Computed values

Formula, Symmetry, System, Functional, Remark, Result, experimental value
AuPtMgLiSb2, Pmm2, -, r2SCAN+rVV10, -, average volume per atom 20.7 Å3/atom, -
NaFeSe2O6, P-3m1, -, r2SCAN meta-GGA, -, magnetic moment per atom 0.00 μ_B/atom, -
H3O4N, R-3, -, r2SCAN+rVV10, -, average volume per atom 9.0 Å3/atom, H3O4N (Pna21): volume 9.20 Å³/atom (diffraction)
KNa3InGa3BiSb15, Pm, -, r2SCAN+rVV10, -, average volume per atom 31.4 Å3/atom, -
radium technetium oxide (RaTcO3), P63/mmc, -, r2SCAN meta-GGA, -, average volume per atom 14.5 Å3/atom, -
Sr2AuBi intermetallic, Fm-3m, -, "a learned potential, quasi-harmonic to first order, on a structure that the potential relaxed and DFT didn't", -, "direction-averaged linear CTE at 300 K (MLIP) 19.1 ppm/K; Grüneisen γ (300 K, ML potential) 1.77; constant-volume temperature derivative of pressure at 300 K from a machine-learned force field 2.36 MPa/K; axial thermal expansivity along a at T = 300 K using a machine-learned force field 19.1 ppm/K; linear thermal expansion coefficient along the b axis at 300 K from a machine-learned potential 19.1 ppm/K; thermal expansion coefficient along the c axis at 300 K from a machine-learned potential 19.1 ppm/K", -
W4Sc3CoY4O24(1 1 -1) surface, Cc, ISPIN = 1, r2SCAN+rVV10, may be polar, surface formation energy 1.67 J/m2, -
Sc3BeB5, P-62m, -, r2SCAN meta-GGA, -, average volume per atom 10.6 Å3/atom, -
KCuThS3, Cmcm, -, r2SCAN+rVV10, -, magnetic moment per atom 0.00 μ_B/atom, -
scandium titanium nitride (Sc2TiN3), Immm, -, GGA-PBEsol, -, shear elastic modulus 186 GPa; Young's modulus 443 GPa, -
barium indium phosphide (BaIn2P2), R-3m, -, G0W0 with spin-orbit coupling, -, calculated band gap 0.76 eV, -
ScHfCo4, F-43m, no spin, r2SCAN meta-GGA, -, average volume per atom 13.0 Å3/atom, -